| Compound | Symmetry | observed | Theory | Volume [Å³/atom] |
|---|---|---|---|---|
| HfGeO4 | I41/a | volume = 10.34 Å³/atom (diffraction) | B3LYP | 11 |
| rhombohedral Bi<sub>2</sub>Te<sub>3</sub> | R-3m | volume = 33.87 Å³/atom (diffraction) | DFT-HSE06 | 36 |
| AgInTe2 | I-42d | volume = 33.02 Å³/atom (diffraction) | r2SCAN+D4 | 34 |
| beta-Ag2Te | P21/c | volume = 22.61 Å³/atom (diffraction) | PBE+D3 | 22 |
| orthorhombic PdSe<sub>2</sub> | Pbca | volume = 21.20 Å³/atom (diffraction) | r2SCAN+rVV10 | 22 |
| ThSi2-type BaGe2 | I41/amd | volume = 27.93 Å³/atom (diffraction) | optB86b-vdW | 28 |
| trigonal Cs<sub>3</sub>Sb<sub>2</sub>Cl<sub>9</sub> | P321 | volume = 33.68 Å³/atom (diffraction) | DFT-HSE06 | 35 |
| ZnIn2Te4 | I-4 | - | vdW-DF2 | 38 |